With LDA, we obtain for trigonal Al₂RhTi (#156) a mean atomic volume of 14.8 A^3/atom.
Calculations on tetragonal Al₂CuTi (#123) with r²SCAN yield a mean atomic volume of 14.5 A^3/atom.
Experiment gives unstrained K2Te (Fm-3m) a volume of 46.50 Å³/atom (diffraction). With GGA-PBEsol, we obtain for K2Te (Fm-3m) (-1% biaxial strain in the (001) plane) a mean atomic volume of 43.4 A^3/atom.
As measured, YAs (Fm-3m) has a volume of 24.21 Å³/atom (diffraction). With GGA-PBEsol, we obtain for rock salt yttrium monoarsenide (#225) a mean atomic volume of 23.7 A^3/atom.
Measurements on HgGa2S4 (I-4) find a volume of 22.21 Å³/atom (diffraction). Calculations on defect chalcopyrite mercury gallium sulfide (#82) with GGA-PBEsol yield a mean atomic volume of 22.2 A^3/atom.
With GFN1-xTB (tight binding), we obtain for tetragonal ordered Sn₀.₅Ge₀.₂₅Si₀.₂₅ (#115) (+3% uniaxial strain along [001]) a mean atomic volume of 28.1 A^3/atom.
Calculations on trigonal Zr₂CN (#164) with PET-OMat-S (machine-learned potential) yield a mean atomic volume of 12.6 A^3/atom.
Experimentally, Pt (Fm-3m) has a volume of 15.08 Å³/atom (diffraction). With LDA, we obtain for fcc platinum a mean atomic volume of 14.8 A^3/atom.
Calculations on tetragonal CoRuSi₂ (#123) with GGA-PBEsol yield a mean atomic volume of 11.4 A^3/atom.
In experiments on unstrained Mg2Si (Fm-3m), the volume is 21.22 Å³/atom (diffraction). With GGA-PBEsol, we obtain for Mg2Si (Fm-3m) (+1.5% uniaxial strain along [001]) a mean atomic volume of 21.3 A^3/atom.
Calculations on tetragonal B₂PN (#115) with GFN1-xTB (tight binding) yield a mean atomic volume of 8.9 A^3/atom.
Calculations on PbTiS3 (P4mm) with GGA-PBEsol yield a mean atomic volume of 22.9 A^3/atom.